monoclinic ordered AlP0.5As0.25Sb0.25 [Pm] by PBEsol → calculated widest gap near the Fermi level 0.555 eV, calculated gap between filled and empty levels 0.555 eV
rhombohedral TiPtGe [R3m], O_i^0 center, 24-atom simulation cell, -0.5% equibiaxial strain parallel to (111) by r2SCAN → calculated widest gap near the Fermi level 0.815 eV, calculated gap between filled and empty levels 0.815 eV
trigonal Zn3SSeTe [P3m1], Te_Se^0 center, supercell of 24 atoms by HSE06@PBE → calculated widest gap near the Fermi level 1.368 eV, calculated gap between filled and empty levels 1.368 eV
tetragonal BaCu2Se2 [I4/mmm] by PBE+D3(BJ) → calculated widest gap near the Fermi level 0.397 eV, calculated gap between filled and empty levels 0.397 eV; vs lab value: BaCu2Se2 (Pnma): band gap 1.8 eV (powder, 295 K, diffuse reflectance)
Ge3Si7 [Imm2] by r²SCAN0 → calculated widest gap near the Fermi level 1.950 eV, calculated gap between filled and empty levels 1.950 eV; vs lab value: Si0.70Ge0.30 (alloy, amorphous): optical gap 1.5 eV (film, hydrogenated amorphous alloy)
wurtzite AlP [P6_3mc], Te_P center, 6.25% Te substitution by MS2 → calculated widest gap near the Fermi level 2.263 eV, calculated gap between filled and empty levels 0.000 eV; vs lab value: undoped AlP (phase not stated): band gap 2.45 eV (approximate)
TlInS2-II by PBE → calculated widest gap near the Fermi level 0.482 eV, calculated gap between filled and empty levels 0.482 eV; vs lab value: TlInS2 (C2/c): band gap 2.2 eV (indirect)
CuPt-ordered InP0.5As0.5 [R3m], As_P^0 center, supercell of 28 atoms by HSE06 → calculated widest gap near the Fermi level 0.919 eV, calculated gap between filled and empty levels 0.919 eV
rhombohedral ordered InAl0.5Ga0.5O3 [R3] by PBE → calculated widest gap near the Fermi level 1.855 eV, calculated gap between filled and empty levels 1.855 eV
wurtzite ZnS [P6_3mc], P_S center, 1 of 18 replaced by LDA → calculated widest gap near the Fermi level 1.745 eV, calculated gap between filled and empty levels 0.000 eV; vs lab value: undoped ZnS (2H, P63mc): band gap 3.91 eV (2 K, gap at Gamma)
cubic ordered Mg0.75Zn0.25O [Pm-3m], V_O^0 center (next to 4 Mg and 2 Zn), supercell of 32 atoms by PBEsol → calculated widest gap near the Fermi level 2.022 eV, calculated gap between filled and empty levels 2.022 eV
monoclinic SnGeSiN4 [Pm] by HSE06@PBE → calculated widest gap near the Fermi level 3.084 eV, calculated gap between filled and empty levels 3.084 eV
γ-NaFeO2 by BLYP → calculated widest gap near the Fermi level 1.518 eV, calculated gap between filled and empty levels 1.518 eV
YGaAl2N4 [P-42m], neutral Ga-on-Al antisite, 32-atom cell by PBE → calculated widest gap near the Fermi level 1.665 eV, calculated gap between filled and empty levels 1.665 eV
In4Ga3P6As [Cm], Se substituting for P (site 5 of 6), 1 in 12 by r2SCAN → calculated widest gap near the Fermi level 1.044 eV, calculated gap between filled and empty levels 0.000 eV
GaAlN2 [Cm], Si substituting for Al (site 2 of 3), 1 in 9 by PBE → calculated widest gap near the Fermi level 2.843 eV, calculated gap between filled and empty levels 0.000 eV
tetragonal SiC [I-4m2], Bi_Si center, (001)-oriented, in-plane biaxial strain of +0.5%, 1 of 16 sites doped by PBE → calculated widest gap near the Fermi level 1.354 eV, calculated gap between filled and empty levels 0.000 eV; vs lab value: undoped SiC (hexagonal, P63mc): band gap 2.86 eV (single crystal)
ordered Sb2S0.5Se0.5Te2, Zn_Sb center (site 4 of 4) in a sheet, 1 of 8 replaced by LDA → calculated widest gap near the Fermi level 0.673 eV, calculated gap between filled and empty levels 0.000 eV
YScAlN3 [P3m1], Ge substituting for Al, 1 in 4 by mBJ → calculated widest gap near the Fermi level 1.219 eV, calculated gap between filled and empty levels 0.000 eV
monoclinic ordered W0.25Mo0.75STe [Pm], Ta_Mo center (site 3 of 3), 1 of 6 replaced by WC → calculated widest gap near the Fermi level 0.413 eV, calculated gap between filled and empty levels 0.000 eV
cubic BaH2 [Fm-3m], K_Ba center, 1 of 16 replaced by optB88-vdW (remark: doubtful: the moment doesn't fit the electron count, so bands are partly filled on this k-mesh) → calculated widest gap near the Fermi level 1.508 eV, calculated gap between filled and empty levels 0.000 eV
triclinic MgCd3Zn2S6 [P1] by HSE06@PBE → calculated widest gap near the Fermi level 2.500 eV, calculated gap between filled and empty levels 2.500 eV
strontiofluorite (SrF2), H_i^0 center, supercell of 24 atoms by r2SCAN → calculated widest gap near the Fermi level 3.926 eV, calculated gap between filled and empty levels 3.926 eV
NaLiAl2Se4 [C2221], neutral Al vacancy (site 1 of 2), 32-atom cell by r²SCAN+D3(BJ) → calculated widest gap near the Fermi level 1.466 eV, calculated gap between filled and empty levels 0.000 eV